Ag2SeO4 (Fddd): calculated and measured properties

Volume: calculated: SevenNet-l3i5 (machine-learned potential) 15.64 Å³/atom; r²SCAN+rVV10 13.89 Å³/atom; GGA-PBEsol 14.5 Å³/atom; MACE-MPA-0 (machine-learned potential) 15.76 Å³/atom; r²SCAN+D3(BJ) 14.47 Å³/atom; HSEsol 14.47 Å³/atom; r2SCAN meta-GGA 14.74 Å³/atom; HSE06 hybrid DFT 15.33 Å³/atom; r²SCAN+D4 14.5 Å³/atom | measured: 14.60 Å³/atom (diffraction)
Formation energy: calculated: HSEsol -0.5 eV/atom; HSE06 hybrid DFT -0.487 eV/atom; r²SCAN+D3(BJ) -0.541 eV/atom; r2SCAN meta-GGA -0.54 eV/atom; SevenNet-l3i5 (machine-learned potential) -0.442 eV/atom; MACE-MPA-0 (machine-learned potential) -0.608 eV/atom; r²SCAN+rVV10 -0.568 eV/atom; GGA-PBEsol -0.441 eV/atom; r²SCAN+D4 -0.565 eV/atom | measured: -420.5 kJ/mol, or -0.6226 eV/atom (formation enthalpy, compiled standard enthalpy of formation); -94.7 kcal/mol, or -0.587 eV/atom (formation enthalpy, 298 K)